C18H18Br2N2O2 (P-1): calculated and measured properties

Volume: calculated: r²SCAN+D3(BJ)-ATM 10.13 Å³/atom; rVV10 10.01 Å³/atom; r²SCAN+D3(BJ) 10.02 Å³/atom; DFT-LDA 9.225 Å³/atom; PET-MAD-S 1.6+D3(BJ) (machine-learned potential) 10.14 Å³/atom; r²SCAN+rVV10 9.92 Å³/atom; HSE06+D3(BJ) 10.14 Å³/atom | lab: 10.70 Å³/atom (296 K, diffraction)